First-principles data

## monoclinic MgAl₂SiN₄ [Pc, No. 7]
HSE06 with spin-orbit coupling where it matters, over all directions results
electron effective mass: 0.35 m_e

## orthorhombic HgCdOSe [Pca2₁, No. 29]
r2SCAN+rVV10 results
K0: 59 GPa

## rhombohedral Ho₄In₃ [R3̄, No. 148]
r2SCAN+rVV10 results
remark: 4f moments left out
total magnetic moment per atom: 0.00 Bohr magnetons per atom

## tetragonal Bi₂CuO₄ [P4/ncc, No. 130]
r²SCAN results
energy of sulphidation by H₂S: -2.05 eV per H₂S

## monoclinic ordered Mg₀.₄₃₇₅Hg₀.₅Cd₀.₀₆₂₅O [C2/m, No. 12]
B3LYP results
V/N: 14.2 Å^3/atom

## orthorhombic YSeBr [Pmmn, No. 59]
an estimate of Ce³⁺'s light (r2SCAN+U ΔSCF and a learned potential's force constants, scaled to measurement) results
est. Ce(III) 5d-to-4f transition energy in emission: 2.72 eV

## rhombohedral Ag₂Ta₄O₁₁ [R3̄c, No. 167]
HSE06 results
theoretical min. direct gap: 4.20 eV
experimental value: band gap = 3.9 eV (powder)

## monoclinic ordered Ta₀.₅Nb₀.₅O₂ [C2/m, No. 12], Cl interstitial
the study of a defect (r2SCAN, against HSE06's band edges) results
defect formation energy E_f (EF at midgap, most favorable chemical potentials): 0.57 eV
interstitial formation energy at mid-gap (elemental reference): -1.38 eV

## Sr7Ag8Mg(AsO4)8 [Cm]
HSE06 results
total magnetic moment per atom: 0.00 Bohr magnetons per atom

## hexagonal Li2O2 [P63/mmc], (10-11) surface
r²SCAN results
E_surf: 0.89 J m-2

## Ti2SiN [P63/mmc], dilute As solute
r²SCAN results
enthalpy of solution of As substituting for N: 2.65 eV
E_sol(As_N) at the solubility limit: 3.56 eV
volume change per As atom substituting for N: 16.6 Å³

## rhombohedral Sn₄As₃ [R3̄m, No. 166], (101̄7) surface
r²SCAN results
E_surf: 0.38 J m-2